r2SCAN predicts that ScAu2Al in Fm-3m has a lattice parameter a of 6.549 angstrom. Experiment gives it a = 6.53 Å.